Calculated properties

compound	space group	system	theory	computed E_gap [eV]	experiment
full-Heusler MnCo2Ge	-	+1.6% uniaxial strain along [111]	OFR2	0.00	unstrained MnCo2Ge (L21 Heusler, Fm-3m): band gap = 0 eV (metallic, no gap)
Nb6NiGa	Pm-3	-	HSE03	0.00	-
ScZn2	P-3m1	-	hybrid DFT (HSE06)	0.00	-
HgBiAs	P3m1	-	hybrid DFT (HSE06)	0.00	-